delafossite AgInO2 (R-3m) by HSEsol → calculated least direct gap 2.61 eV; vs experimental value: smallest direct gap = 3.0 eV (3-layer polytype, powder, diffuse reflectance)
CsCl-type AuCs by vdW-DF3-opt2 → lattice constant a 4.214 Å; vs experimental value: a = 4.258 Å (single crystal, single-crystal structure refinement)
bixbyite In₂O₃ (#206) by BEEF-vdW → isotropic shear modulus 56.0 GPa, isotropic Young's modulus 148 GPa, isotropic Poisson's ratio 0.321, elastic constant C11 215 GPa, elastic constant C12 99.2 GPa, elastic constant C13 99.2 GPa; vs experimental value: In2O3 (phase not stated): Young's modulus = 160.03 GPa (film, 298 K, crystallised by plasma bombardment at -800 V bias, on glass, 30 nm indentation depth, nanoindentation)
otavite (CdCO3) (R-3c) by r²SCAN → lattice constant c 16.310 Å; vs experimental value: a = 4.92, c = 16.295 Å (powder XRD)
anosovite-type Ta₃N₅ by PBE+D3 (remark: without LO-TO splitting) → highest zone-center phonon 885 cm⁻¹; vs experimental value: Ta3N5 (orthorhombic Ta3N5, Cmcm): highest zone-centre phonon = 910 cm⁻¹ (film, 300 K, Raman spectroscopy)
rock-salt CrN (#225), structure from r2SCAN relaxation by r2SCAN with independent particles and HSE06's gap, where absorption reaches 1 per μm (remark: by direct transitions alone, 0.44 eV above the indirect gap) → calculated optical gap 1.91 eV
strontianite (SrCO3) (Pnma) by rVV10 → calculated least direct gap 4.34 eV
coloradoite (HgTe) by HSE06 → TO phonon at Γ 104 cm⁻¹; vs experimental value: zone-centre TO phonon = 118 cm⁻¹ (300 K)
L21 SnZrNi₂ by HSE06+D3 → formation energy -0.72 eV per atom
cubic Laves phase Al₂La by HSE06+D3 → volume 21.2 Å³ per atom
hexagonal ZnS by LDA → isotropic shear modulus 36.7 GPa, isotropic Young's modulus 96.5 GPa, isotropic Poisson's ratio 0.313, elastic constant C11 138 GPa, elastic constant C12 65.5 GPa, elastic constant C13 51.1 GPa; vs experimental value: shear modulus = 33.3 GPa (single crystal), Young's modulus = 87.3 GPa (single crystal), Poisson's ratio = 0.31 (single crystal), C11 = 122 GPa (single crystal, ultrasonic), C12 = 59 GPa (single crystal, ultrasonic), C13 = 50.9 GPa
AlB2-type HfB₂ by vdW-DF3-opt2 → elastic constant C33 458 GPa, elastic constant C44 267 GPa, elastic constant C66 267 GPa
Na2CdGe2S6 (Cc), on the r2SCAN structure by LC-ωPBE → calculated least direct gap 8.48 eV
Heusler Ni2NbGa (Fm-3m) by r2SCAN+D4 → lattice constant a 5.919 Å; vs experimental value: a = 5.958 Å (Cu2MnAl type)
Cs2HgSe2 (Pbam) by HSE06+D3 → lattice constant a 8.132 Å, lattice constant b 10.203 Å, lattice constant c 4.667 Å; vs experimental value: a = 8.185, b = 10.33, c = 4.711 Å (single crystal, 100 K, single-crystal X-ray diffraction, on the paper's own axes)
layered perovskite Nb₂Sr₂O₇ (#36) by r2SCAN+D3 → static dielectric constant 44.3; vs experimental value: static permittivity = 42 (at 100 kHz)
Sn₂Ir (#225) by vdW-DF3-opt2 → volume 21.8 Å³ per atom; vs experimental value: volume = 21.22 Å³/atom (diffraction)
hcp Sc by r2SCAN+rVV10 → lattice constant a 3.278 Å, lattice constant c 5.316 Å; vs experimental value: a = 3.308, c = 5.265 Å (hcp, 293 K)
CsCl-type CoTi by LDA → elastic constant C33 237 GPa, elastic constant C44 59.2 GPa, elastic constant C66 59.2 GPa; vs experimental value: C44 = 68 GPa (rectangular parallelepiped resonance)
CuYb₂BaO₅ (#62) by HSEsol → spin moment of Yb 0.98 μB, spin moment of Cu 0.70 μB
Ga₂BaGe₂O₈ (#14) by HSE06+D3 (remark: of the electrons alone, at long wavelengths) → refractive index 1.66, birefringence 0.0220
AlO(OH) (Pmn21) by HSE06+D3 → calculated least direct gap 8.16 eV
TlTiO(PO4) (Pna21) by r2SCAN0 → calculated least direct gap 5.01 eV
ottemannite Sn2S3 (Pnma) by LAK → formation energy -0.46 eV per atom; vs experimental value: formation enthalpy = -263.6 kJ/mol (orthorhombic, 298 K)
V₂GeC (#194) by HSE06+D3 → isotropic shear modulus 138 GPa, isotropic Young's modulus 347 GPa, isotropic Poisson's ratio 0.260, elastic constant C11 362 GPa, elastic constant C12 158 GPa, elastic constant C13 186 GPa
YCrO4 (I41/amd) by HSEsol → calculated band gap 2.18 eV
orthorhombic W₃Al₂O₁₂ by B3LYP → bulk modulus 75 GPa
empressite (AgTe), geometry: r2SCAN-rVV10 by G0W0 from HSE06 → calculated band gap 0.89 eV; vs experimental value: band gap = 0.73 eV (orthorhombic)
rhombohedral CsGeCl₃ (#160) by B3LYP (remark: it relaxed far from the starting structure) → calculated band gap 4.02 eV
Fe₁₂SrO₁₉ (#194) by r2SCAN+D3 (remark: D3 may have made this false) → lattice constant a 5.847 Å, lattice constant c 22.905 Å; vs experimental value: a = 5.88, c = 23.07 Å (magnetoplumbite (M-type), 298 K)
double perovskite WNiBa₂O₆ by vdW-DF2 → formation energy -2.65 eV per atom
Mg48Si34O85(OH)62 (Pm) by r²SCAN → calculated least direct gap 5.13 eV